Simulation summary

Task: estimate the GGA-PBEsol result for monoclinic Sn5AlGe8Te14 (No. 8) (pair in the far arrangement) (remark: doubtful).
Answer: E(pair) − E(isolated defects) -0.093 eV

Task: estimate the PET-OMat-S (machine-learned potential) result for a neutral sulfur vacancy (VS) in a sheet of tantalum carbosulfide (35-atom host supercell, chemical potentials taken from the elemental phases).
Answer: formation enthalpy 1.8 eV

Q: What does r²SCAN-L give for orthorhombic VTi7Si8 (No. 47) (remark: doubtful: it includes the strain energy of another functional's geometry)?
A: The formation energy is -0.4 eV/atom.

Q: What does DD-r²SCANH give for a sulfur dopant on a nitrogen site (SN) in trigonal Cd2OsC6N6 (No. 162) (1 in every 18 substituted) (remark: doubtful)?
A: The calculated widest gap in the density of states around EF is 2.646 eV.

Q: What does AM05 give for a manganese dopant on a nickel site (MnNi) in B2 nickel monoaluminide (1 in every 16 substituted)?
A: The density of states within about 0.4 eV of the Fermi energy is 0.496 states/eV per atom.

Task: estimate the OFR2 result for a (111) slab of cubic GaRh3 (No. 221) (thickness t = 10.9 Å).
Answer: density of states within about 0.2 eV of the Fermi energy 1.325 states/eV per atom

Q: What does HSE give for rhombohedral Ga5In3As8 (No. 160)?
A: The calculated widest gap in the density of states around EF is 0.613 eV and the calculated E_LUMO − E_HOMO is 0.613 eV.

Q: What does RS-DDH give for a silicon dopant on an antimony site (SiSb) (8-fold site) in monoclinic RbSb (No. 14) (1 in every 16 substituted)?
A: The calculated widest gap in the density of states around EF is 1.039 eV, the calculated E_LUMO − E_HOMO is 1.039 eV, the total magnetic moment per cell is 1 Bohr magnetons and the maximum site-projected spin moment is 0.285 Bohr magnetons.
Experiment gives undoped RbSb (P212121) a band gap of 0.88 eV.

Q: What does r²SCAN+D3(BJ) give for a selenium dopant on a zinc site (SeZn) in β-zinc molybdate (1 in every 4 substituted)?
A: The total magnetic moment per cell is 2 Bohr magnetons.

Task: estimate the HISS result for a (001) slab of scheelite-type scandium vanadate (No. 88) (thickness t = 10.6 Å).
Answer: calculated direct band gap 4.873 eV
Experiment gives bulk ScVO4 (I41/amd) an optical gap of 3.49 eV (77 K, lowest band of the luminescence excitation spectrum).

Q: What does HISS give for rhombohedral Cu3NiCo (No. 160)?
A: The magnetic moment per atom is 0.6 μ_B/atom.

Q: What does r²SCAN give for a neutral interstitial oxygen atom (O_i) in trigonal ZnCu2Sc3 (No. 164) (36-atom host supercell, chemical potentials taken from the elemental phases)?
A: The formation enthalpy is -4.4 eV.